At the PET-OMat-S (machine-learned potential) level, orthorhombic Ti3VSi8 (titanium vanadium silicide) [Amm2] ((001) plane strained biaxially by -0.8%) shows a mean atomic volume of 13.9 Å3/atom.
According to DFT (PBEsol), Cd3Se2Te [P3m1] (+3% biaxial strain in the (0001) plane) has a strain energy of 12.93 meV/atom and an avg. in-plane stress (+ = tension) of 2.247 GPa.
According to GFN1-xTB (tight binding), 4H-silicon carbide ((0001) plane strained biaxially by -0.75%) has a mean atomic volume of 11.2 Å3/atom. Measurements on unstrained SiC (24-layer polytype, R3m) find a volume of 10.37 Å³/atom (diffraction).
According to mBJ, chalcopyrite copper gallium selenide has a calculated minimum vertical band gap of 0.826 eV. In the lab, it shows a band gap of 1.67 eV (chalcopyrite, direct).
According to DFT (PBE), Cs2Rb2Cl3Br [P4mm] (+0.8% biaxial strain in the (100) plane) has a lowest Γ-point phonon frequency excluding acoustic modes (imaginary reported as negative) of 25.66 1/cm and a relative permittivity εr (electronic contribution, averaged over directions) of 2.707.
At the revPBE level, Al2B4N5Sb [Amm2] (remark: doubtful: it includes the strain energy of another functional's geometry) shows a formation energy from the elements of -0.23 eV per atom.
According to DFT-LDA, cubic BaPbO3 [Pm-3m] has a density of electronic states g(E) within roughly 0.2 eV on either side of the Fermi level of 0.139 states/eV per atom.
At the GW (G0W0@PBE) level, GaAlN2 [P3m1] shows a calculated band gap of 4.30 eV.